Calculated properties

formula & space group & system & lab value & theory & remark & result \\
\hline
Hf$_{3}$Ti$_{2}$In & Cmmm & - & - & r2SCAN+D3(BJ) & - & D(E) averaged from about 0.2 eV below to about 0.2 eV above E$_{F}$ 1.102 states/eV per atom \\
Na$_{3}$AuC$_{4}$N$_{4}$ & R3c & - & - & r2SCAN meta-GGA & doubtful & harmonic average of the effective mass of holes over crystal directions 4.059 m_e \\
FePd$_{2}$Cu & P4/mmm & - & - & DFT-LDA & - & computed band gap E$_{g}$ 0.00 eV \\
Nb2C & P-3m1 & - & - & SevenNet-0 (machine-learned potential) & without LO-TO splitting & highest phonon wavenumber at q = 0 (without LO–TO splitting) 535 cm⁻¹ \\
ZrTi$_{2}$Ru$_{3}$ & P4/mmm & - & - & r2SCAN meta-GGA & - & E$_{form}$ -0.77 eV per atom \\
In$_{4}$SSe$_{3}$Te$_{2}$ & R3m & - & - & HSE06+D3(BJ) & - & D(E) averaged from about 0.2 eV below to about 0.2 eV above E$_{F}$ 0.100 states/eV per atom \\
TiPtGa & P6$_{3}$/mmc & - & - & optB88-vdW & - & lowest zone-centre optic mode frequency (negative when imaginary) 86.01 cm⁻¹ \\
CeLiGe & P6$_{3}$/mmc & - & - & DFT (PBEsol) & - & V/N 20.3 Å³/atom \\
Sc2MnNbO7 & Cm & - & - & HISS & - & largest single-site spin moment (m$_{max}$) 3.354 Bohr magnetons \\
RbLiZnTe$_{2}$ & P3m1 & - & - & DFT (PBEsol) & - & Debye temperature from elastic constants 190.3 K \\
VMoP$_{2}$ & Pmc2$_{1}$ & - & - & DFT (PBEsol) & - & Debye temperature from elastic constants 617.3 K \\
Pd$_{4}$Se$_{3}$S$_{5}$ & P3m1 & - & - & r2SCAN+rVV10 & doubtful: it includes the strain energy of another functional's geometry & E$_{form}$ -0.32 eV per atom \\
SrClBr & R$\bar{3}$m & (11$\bar{2}$0) in-plane biaxial strain of +1% & - & B3PW91 & - & computed band gap E$_{g}$ 6.21 eV \\
alpha-copper gallium oxide & - & under uniaxial strain of +1.6% in the [0001] direction & unstrained CuGaO2 (R-3m): volume 11.32 Å³/atom (diffraction) & r2SCAN meta-GGA & - & V/N 11.0 Å³/atom \\
GaB$_{3}$N$_{3}$P & R3m & - & - & PET-OMat-S (machine-learned potential) & - & VRH shear modulus G 113.9 GPa; E$_{VRH}$ 289.9 GPa; elastic stiffness coefficient c$_{11}$ 317.7 GPa; elastic stiffness coefficient c$_{12}$ 170.6 GPa; elastic stiffness coefficient c$_{13}$ 94.66 GPa; elastic stiffness coefficient c$_{33}$ 588.5 GPa \\
AgLaTe2 & R-3m & - & - & DFT (PBEsol) & - & harmonic average of the effective mass of holes over crystal directions 0.449 m_e; VRH shear modulus G 12.74 GPa; E$_{VRH}$ 35.34 GPa; elastic stiffness coefficient c$_{11}$ 81.28 GPa; elastic stiffness coefficient c$_{12}$ 46.06 GPa \\